layered perovskite LiLaTiO4: calculated and measured properties

Lattice constant c. Calculations give 12.23 Å with HSE06 hybrid DFT and 12.34 Å with DFT (PBE). In the lab it is 12.083 Å (diffraction) and 12.083 Å (Ruddlesden-Popper type).

Volume. Calculations give 12.24 Å³/atom with the RPA on the volume (on PBEsol's orbitals), 12.04 Å³/atom with N12, 12.09 Å³/atom with DFT (PBEsol), 12.14 Å³/atom with r2SCAN+rVV10, 12.51 Å³/atom with DFT (PBE), 12.15 Å³/atom with PBE+D3(BJ), 12.26 Å³/atom with r2SCAN meta-GGA, 12.18 Å³/atom with HSE06 hybrid DFT and 12.23 Å³/atom with PET-MAD-S 1.6 (machine-learned potential). Experiment gives 12.28 Å³/atom (diffraction).

Lattice constant a. Calculations give 3.734 Å with HSE06 hybrid DFT and 3.766 Å with DFT (PBE). In the lab it is 3.772 Å (diffraction) and 3.772 Å (Ruddlesden-Popper type).